Computed values

[PBE] Sr2InTaO6 in No. 12, (100) plane strained biaxially by +2%: volume = 14.2 Å³ per atom [expt.: unstrained Sr2InTaO6 (C2/m): volume = 13.61 Å³/atom (diffraction)]